Simulation summary

La2Ni3Ga [P-6m2]
functional: GGA-PBEsol
remark: without LO-TO splitting
highest zone-center phonon: 241 cm-1

Mg2IrCuN2 [Pmmm]
functional: r²SCAN
remark: without LO-TO splitting
highest zone-center phonon: 1064 cm-1

BaYAgSe3 [Cmcm]
functional: PET-OMAD-S (machine-learned potential)
remark: without LO-TO splitting
highest zone-center phonon: 190 cm-1

MnCoPtNi [Pmmm], -0.75% isotropic strain within the (001) plane
functional: HSE
remark: without LO-TO splitting
highest zone-center phonon: 256 cm-1

D022 HfAl3 [I4/mmm]
functional: r²SCAN
remark: without LO-TO splitting
highest zone-center phonon: 337 cm-1

TaF4 [I4/mmm]
functional: DFT-LDA
remark: without LO-TO splitting
highest zone-center phonon: 624 cm-1

PbSnSSe [R3m], +0.8% isotropic strain within the (0001) plane
functional: GGA-PBEsol
remark: without LO-TO splitting
highest zone-center phonon: 222 cm-1

Sn3O4 [P2_1/c], under uniaxial strain of -1% in the [001] direction
functional: r²SCAN+rVV10
remark: without LO-TO splitting
highest zone-center phonon: 726 cm-1
observed: Sn3O4 (monoclinic, P21/c): highest zone-centre phonon = 700 cm⁻¹ (film, 295 K, Raman)

Pt2NiAl [P4/mmm]
functional: MACE-MPA-0 (machine-learned potential)
remark: without LO-TO splitting
highest zone-center phonon: 253 cm-1

MgPdGa [P-6m2]
functional: HSE12
remark: without LO-TO splitting
highest zone-center phonon: 240 cm-1

MgCd3SeTe3 [Pm], lattice parameters set to MgCd3STe3 values
functional: MACE-MPA-0 (machine-learned potential)
remark: without LO-TO splitting
highest zone-center phonon: 258 cm-1

In2S [Cmcm], under biaxial strain of -4.5% in the (001) plane, other dimensions fixed
functional: PET-OMat-S (machine-learned potential)
remark: without LO-TO splitting
highest zone-center phonon: 194 cm-1

Be4IrIn [F-43m]
functional: PET-OMAD-S (machine-learned potential)
remark: without LO-TO splitting
highest zone-center phonon: 653 cm-1

Ga2Si2O7 [C2/m], lattice parameters set to Al2Si2O7 values
functional: r²SCAN+D3(BJ)
remark: without LO-TO splitting
highest zone-center phonon: 1299 cm-1

Sn5CdS6 [C2/m]
functional: PET-OMAD-S (machine-learned potential)
remark: without LO-TO splitting
highest zone-center phonon: 221 cm-1

NaZn2AlTe4 [I-42m]
functional: GGA-PBEsol
remark: without LO-TO splitting
highest zone-center phonon: 311 cm-1

TaVCr4Ga2 [I4/mmm]
functional: GGA-PBEsol
remark: doubtful; without LO-TO splitting
highest zone-center phonon: 323 cm-1

CdBe4S4Se [I-4m2]
functional: GGA-PBEsol
remark: without LO-TO splitting
highest zone-center phonon: 625 cm-1

SiBr4 [I-42m], at 2 GPa
functional: DFT-LDA
remark: without LO-TO splitting
highest zone-center phonon: 476 cm-1

Ba2IrCu [R3m], at p = 2 GPa
functional: r²SCAN
remark: without LO-TO splitting
highest zone-center phonon: 202 cm-1

cristobalite-type BAsO4, -2.4% isotropic strain within the (110) plane
functional: GGA-PBEsol
remark: without LO-TO splitting
highest zone-center phonon: 942 cm-1

rock-salt SrO [Fm-3m], -1.2% biaxial strain in the (110) plane
functional: GGA-PBEsol
remark: without LO-TO splitting
highest zone-center phonon: 234 cm-1
observed: unstrained SrO (Fm-3m): highest zone-centre phonon = 224.2 cm⁻¹ (TO mode)

SrScZn2Ga2 [P-3m1]
functional: PET-OMat-S (machine-learned potential)
remark: without LO-TO splitting
highest zone-center phonon: 209 cm-1

MnFe7 [Fm-3m]
functional: GGA-PBEsol
remark: doubtful; without LO-TO splitting
highest zone-center phonon: 267 cm-1